{"compound": "WMoS2Se2", "space_group": "#6", "system": "biaxially strained by +2% in the (001) plane", "method": "GFN1-xTB (tight binding)", "reciprocal of the direction-averaged inverse hole effective mass [m_e]": 0.623, "total energy per atom referenced to zero strain [meV per atom]": 8.516, "average in-plane stress (tensile positive) [GPa]": 3.614}
{"compound": "cristobalite-like boron orthophosphate", "system": "+0.5% strain applied along the [100] axis", "method": "PBE+D3(BJ)", "calculated VBM–CBM gap [eV]": 7.74}
{"compound": "zinc-blende aluminium arsenide", "system": "biaxially strained by -1% in the (001) plane", "method": "DFT-PBEsol", "lowest zone-center optical phonon frequency (negative if imaginary) [cm^-1]": 355.6}
{"compound": "ferroelectric orthorhombic zirconium(IV) oxide", "system": "+1.6% strain applied along the [001] axis", "method": "r2SCAN0", "calculated lowest direct band-gap energy E_dir [eV]": 6.694, "measured": "unstrained ZrO2 (monoclinic, P21/c): smallest direct gap = 5.3 eV (electron energy loss spectroscopy)"}
{"compound": "Zr2VCN2", "space_group": "#164", "system": "keeping the Ti2VCN2 lattice", "method": "DFT (LDA)", "remark": "doubtful", "average DOS within approximately ±0.2 eV of the Fermi level [states/eV per atom]": 0.334}
{"compound": "TiTaNbC3", "space_group": "#107", "system": "biaxially strained by +1.6% in the (001) plane", "method": "DFT (r2SCAN)", "average DOS within approximately ±0.2 eV of the Fermi level [states/eV per atom]": 0.324, "total energy per atom referenced to zero strain [meV per atom]": 11.83, "average in-plane stress (tensile positive) [GPa]": 10.56}
{"compound": "Ba2SrHf3O9", "space_group": "P4/mmm", "system": "on the lattice of Ba2CaHf3O9", "method": "PBE0@PBE", "calculated VBM–CBM gap [eV]": 6.08}
{"compound": "Zn3InAlO6", "space_group": "#160", "system": "under 9 GPa", "method": "PET-MAD-S 1.6 (machine-learned potential)", "volume per atom [Å^3/atom]": 11.3}
{"compound": "cubic SrNbO3", "system": "biaxially strained by +1.2% in the (001) plane", "method": "AM05", "remark": "doubtful: the k-mesh, or the interpolation on it, may be too coarse", "DOS at EF [states/eV per atom]": 0.255}
{"compound": "Cd2Sb2O7", "space_group": "Fd-3m", "method": "DFT-PBEsol", "calculated lowest direct band-gap energy E_dir [eV]": 0.683}
{"compound": "BaPbTi2O6", "space_group": "#25", "system": "biaxially strained by +3% in the (100) plane", "method": "AM05", "remark": "doubtful: it relaxed to a cell whose proportions differ from the given one's by over 8%", "electron effective mass [m_e]": 0.78}
{"compound": "BAlNSb", "space_group": "#25", "method": "PET-MAD-S 1.6 (machine-learned potential)", "volume per atom [Å^3/atom]": 14.7}
{"compound": "manganous sulfide (MnS)", "space_group": "#194", "system": "under 3 GPa", "method": "DFT (LDA)", "DOS at EF [states/eV per atom]": 0.211, "maximum local spin moment [μ_B]": 3.366, "measured": "MnS (α, Fm-3m) at ambient pressure: ordered moment = 5 μB (for Mn, low temperature, neutron diffraction)"}
{"compound": "ordered Sn0.3Si0.7", "space_group": "#160", "system": "ε_biax = -2.4% in the (0001) plane, all other strains zero", "method": "PET-OMat-S (machine-learned potential)", "lowest zone-center optical phonon frequency (negative if imaginary) [cm^-1]": 43.36}
{"compound": "TeSe5", "space_group": "#5", "system": "under 1.5 GPa", "method": "DFT-PBE", "maximum first-shell bond length around selenium [angstrom]": 2.665, "volume change [%]": -10.65}
{"compound": "aluminum(III) oxide (Al2O3)", "space_group": "#12", "system": "keeping the Ga2O3 lattice", "method": "DFT-PBE", "average nearest-neighbour interatomic distance [angstrom]": 1.862, "average Al-site bond length (first coordination sphere) [angstrom]": 1.957}